Simulation summary

Calculations on Ba1 Sn5 in P6/mmm with PBEsol yield a formation energy of -0.4 eV/atom.
In experiments on Eu1 Ge1 Li2 S4 (I-42m), the band gap is 2.54 eV (tetragonal). With PBE+D3, we obtain for Eu1 Ge1 Li2 S4 in I-42m a calculated band gap of 0.1 eV.
With BLYP, we obtain for B6 Pr1 in Pm-3m (remark: 4f levels left out) a calculated band gap of 0.0 eV.
In experiments on BaSe (Fm-3m), the formation enthalpy is -89 kcal/mol (298.15 K). With BEEF-vdW, we obtain for rock-salt BaSe in Fm-3m a formation energy of -2.1 eV/atom.
Experiment gives YSi (Cmcm) a = 4.25 Å (on the paper's own axes). With HSE06, we obtain for CrB-type YSi a lattice constant a of 4.279 Å, a lattice constant b of 10.514 Å and a lattice constant c of 3.826 Å.
Calculations on Heusler Ni2VSn in Fm-3m with r²SCAN+rVV10 (remark: in its own antiferromagnetic order) yield a magnetic moment of 0.0 μB/atom.
When Ge3 Ti5 (P63/mcm) is measured, a = 7.556, c = 5.223 Å (polycrystal, powder XRD). With optB86b-vdW, we obtain for Ge3 Ti5 in P6_3/mcm a lattice constant a of 7.534 Å and a lattice constant c of 5.172 Å.
With r²SCANh, we obtain for (NH4)6Sb4(SO4)3F12 in P3 a formation energy of -1.3 eV/atom.
Calculations on Ge3 Ta5 in I4/mcm with PBE yield a volume of 17 Å³/atom.
As measured, Br1 Cu1 Se3 (Pmna) has a = 14.363, b = 4.488, c = 7.696 Å (diffraction, on the paper's own axes). With LDA, we obtain for Br1 Cu1 Se3 in Pmna a lattice constant a of 14.085 Å, a lattice constant b of 4.376 Å and a lattice constant c of 7.478 Å.
When K2Ca(CO3)2 (R-3m) is measured, a = 5.38, c = 18.12 Å (X-ray diffraction). With RPBE, we obtain for buetschliite (K2Ca(CO3)2) a lattice constant a of 5.523 Å and a lattice constant c of 19.509 Å.
Calculations on orthorhombic YFeO3 with r²SCAN+rVV10 (remark: without LO-TO splitting) yield a highest zone-center phonon of 633 cm-1.
Calculations on KTP-type RbTiO(AsO4) with r²SCAN0 yield a formation energy of -2.4 eV/atom.
When CdS (P63mc) is measured, the C33 is 93.8 GPa (hexagonal, single crystal, constant electric field), the C44 is 15 GPa (hexagonal, class 6mm) and the C66 is 16.2 GPa (hexagonal, class 6mm). With rVV10, we obtain for hexagonal CdS an elastic constant C33 of 86.0 GPa, an elastic constant C44 of 12.9 GPa and an elastic constant C66 of 14.3 GPa.
With rev-vdW-DF2, we obtain for K2 O4 S1 in Pnma an elastic constant C33 of 60.9 GPa, an elastic constant C44 of 13.3 GPa and an elastic constant C66 of 20.7 GPa.
In experiments on CoBr2 (P-3m1), the formation enthalpy is -232.1 kJ/mol (C6, 298 K). Calculations on CoBr2 in P-3m1 with PBE+D3 (remark: D3 may have made this false) yield a formation energy of -0.3 eV/atom.